compound, space group, case, functional, remark, calculated band-gap energy [eV], measured
Ru₃Si₂, P-3m1, -, HSE06, -, 0.0, -
ordered InTe₀.₅Se₀.₅, Cm, -, optB88-vdW, doubtful: it relaxed to a cell whose proportions differ from the given one's by over 8%, 0.5, -
Cu₂V₃, I4/mmm, at 9 GPa, HISS, -, 0.0, -
ordered ZnS₀.₅Te₀.₅, R3m, -, M06-SX, -, 1.3, ZnS0.5Te0.5 (alloy): band gap = 2.36 eV
CaO₂Sn, Pmmn, -, PBEsol, -, 0.6, -
ScSbNi2O6, R3, -, HSE06, not the ground state, 4.2, -
BrH₄ILi₂O₂, Pmm2, -, HSE06, -, 5.0, -
In2Ga4PAs5, Pmm2, -2.4% uniaxial strain along [001], HSE06, -, 1.1, -
BeCd₃S₂Se₂, R3m, -, HSE06, -, 0.6, -
As₄Si₃, P-43m, -, rev-vdW-DF2, -, 0.4, -
LaNiSi, I4₁md, -, HSE06, -, 0.0, "band gap = 0 eV (a metal, no gap)"
ordered Zn₀.₂₅Hg₀.₇₅Se, P-43m, -, PBEsol, -, 0.0, -
LuHCl, R-3m, -, r2SCAN+D3(BJ), -, 0.0, -
CaP₄, P2₁/c, -, PBEsol, -, 0.2, -
Mg₂Pd₃Sc, P4/mmm, -, r2SCAN, -, 0.0, -
Au₃BaSi, I4mm, -, PBEsol, -, 0.0, -
Al5P2As2Bi, R3m, -0.5% biaxial strain in the (0001) plane, HSE06, doubtful, 0.2, -
AlAsGaN, R3m, +2.4% shear strain between [0001] and [11-20], HSE06, -, 0.0, -
CuP₂SbTi₂, Pmm2, -, HSE06, -, 0.0, -
ordered Cd₀.₂Hg₀.₄Zn₀.₄Se, R3m, -, HISS+SOC, -, 1.0, -
LuSbO4, Cmmm, on the lattice of ScSbO4, LMBJ, -, 3.2, -
Cu₂O₃Si, Cmc2₁, -1.6% biaxial strain in the (100) plane, mBEEF, -, 1.6, -
nickel trialuminide, Pmmm, -, HSEsol, -, 0.0, "NiAl3 (Pnma): band gap = 0 eV (metallic, no gap)"
ordered Mg₀.₄Cd₀.₆S, R-3m, +2% biaxial strain in the (10-10) plane, PBEsol, -, 0.8, -